BaCdAsF (P4/nmm): theory against experiment

Lattice constant a. Measurements give 4.401 Å (powder). Calculations give 4.427 Å with r²SCAN, 4.379 Å with GGA-PBEsol, 4.454 Å with GGA-PBE and 4.333 Å with LDA.

Lattice constant c. Measurements give 9.547 Å (powder). Calculations give 9.574 Å with r²SCAN, 9.246 Å with LDA, 9.665 Å with GGA-PBE and 9.451 Å with GGA-PBEsol.